formula, space group, system, measured, theory, remark, result
Ti2WSi6, C222, "Mg_Ti, 1 in every 8 substituted", -, DFT-r2SCAN, -, density of states within about 0.4 eV of the Fermi level 0.291 states/eV per atom
hexagonal La2O3, P-3m1, -, "formation enthalpy -428.7 kcal/mol (hexagonal, 298.15 K)", DFT-PBE, -, energy of formation -3.4 eV/atom
Rb2SnBr3Cl3, Fmm2, -, -, DFT-PBEsol, doubtful: it includes the strain energy of another functional's geometry, energy of formation -1.4 eV/atom
lithium borocarbide (LiBC), P6_3/mmc, "(11-20)-oriented surface, t_film = 8.2 Å", -, DFT-PBE, -, mean distance to the nearest neighbour 1.750 Å; distance between the film's outermost nuclei 7.568 Å; shortest distance between two atoms 1.403 Å
ordered Zr0.5Ti0.5O2(100) surface, Pmma, t_film = 3.9 Å, -, DFT-PBEsol, -, ionization energy 7.1 eV
LiGeSi(11-20) surface, R3m, t_film = 5.8 Å, -, PBEsol+D3(BJ)+SOC, -, work function 4.1 eV
Ca9Sn2GeO3, P-3m1, -, -, DFT-PBE, -, energy of formation -1.6 eV/atom
InGaAl10As12, Amm2, -, -, GFN1-xTB (tight binding), -, shear modulus (Hill average) 25.33 GPa; Young's modulus (Hill average) 67.38 GPa; highest zone-centre vibration of the computed cell 367.7 cm⁻¹; energy of mixing from GaAl5As6 and InAl5As6 in the Pmm2 structure -4.950 meV/atom; Poisson's ratio (Hill average) 0.330; Vickers hardness (empirical estimate) 3.824 GPa
ordered Zr0.5Ti0.5PdSi2, Pm, "Pd_i^0, 32-atom simulation cell", -, DFT-PBEsol, "doubtful: the cell, or its vacuum, may be too small for this result", density of states within about 0.4 eV of the Fermi level 0.478 states/eV per atom
Mg3Cu3As4, P-43m, "Mg_Cu^0, 40-atom simulation cell", -, DFT-PBE, -, mean outward shift of the defect site's first shell of neighbours 0.170 Å; largest shift of a host atom 0.720 Å
Heusler Ni2MnSn, Fm-3m, -, volume 13.85 Å³/atom (diffraction), MACE-MPA-0 (machine-learned potential), -, volume 14 Å³/atom
Ba2SrSi6, C2/m, "(010) surface, 8.0 Å film", -, DFT (LDA), -, work function 3.2 eV
Ni2AuSn, Fm-3m, "(110) surface, 4.4 Å film", -, DFT-PBE, -, work function 4.6 eV
Si2GeN4, Imma, -, -, WC, doubtful: it includes the strain energy of another functional's geometry, energy of formation -0.8 eV/atom
Be2Cd2HgTe5, R3m, -, -, DFT (LDA), -, calculated smallest direct gap 0.496 eV
boron nitride (BN), Fmm2, "V_N^0, 24-site supercell, μ_N at the N-rich limit", -, SevenNet-l3i5 (machine-learned potential), doubtful: it includes the strain energy of another functional's geometry, defect formation energy 6.5 eV
Mg2CdZn3S6, P3m1, "neutral Zn vacancy (site 3 of 3), 36-atom cell, from the pure elements", -, SCAN, doubtful: it includes the strain energy of another functional's geometry, defect formation energy 4.5 eV
KTiSe2, R3m, "(11-20) surface, 3.7 Å film", -, DFT-PBE, doubtful: it includes the strain energy of another functional's geometry, surface energy 0.1 J/m2
Co2CuAl, C2/c, -, -, EAM (force field), -, lowest optical phonon at the zone centre (negative if imaginary) 102.1 cm⁻¹
MgPb3I8, P2/m, "nanosheet, layer count 2", -, PBE+D3(BJ), -, ionization energy 6.1 eV
Ga4TeSeS2, P3m1, -, -, PBE+D3(BJ), -, volume 24 Å³/atom
carbon (C), Fd-3m, "Si_C, 1 in every 54 substituted", -, DFT-PBEsol, -, substitution energy 4.4 eV
ZrTa2C3, C2/m, "Sc substituting for Zr, 16.7% Sc", -, WC, -, density of states within about 0.4 eV of the Fermi level 0.281 states/eV per atom
zinc-blende mercuric telluride(110) surface, -, t_film = 14.0 Å, bulk HgTe (F-43m): band gap 0.0 eV (300 K), DFT-PBE, -, calculated band gap 0.3 eV
ordered GeI1.25Br0.75, -, nanosheet, -, DFT-PBE, doubtful, electron affinity 3.8 eV
Pt3Au(111) surface, Pm-3m, t_film = 11.6 Å, -, DFT-PBE, -, work function 5.6 eV
ZrSnO4, P2_1/c, -, -, rigid-ion Morse (force field), doubtful: the cell and its end members may not have kept one structure, energy of mixing from SnO2 and ZrO2 in the Pa-3 structure -10.24 meV/atom
GeSc2SeTe3, Imm2, -, -, BLYP, -, calculated band gap 0.4 eV
1T-hafnium disulphide, P-3m1, "nanosheet, layer count 5", -, LAK, -, ionization energy 6.7 eV
ordered Sr0.5Ca0.5CAs2, Pmmm, -, -, DFT-PBEsol, -, density of states within about 0.4 eV of the Fermi level 0.219 states/eV per atom
alpha-PbO2-type germanium oxide(100) surface, -, t_film = 4.3 Å, -, rigid-ion Morse (force field), -, surface energy 2.7 J/m2
ordered In0.25Ga0.75Sb0.75As0.25, Amm2, -, -, PET-OMat-S (machine-learned potential), -, longitudinal speed of sound in a polycrystal 3.867 km/s; transverse speed of sound in a polycrystal 2.220 km/s; elastic Debye temperature 236.5 K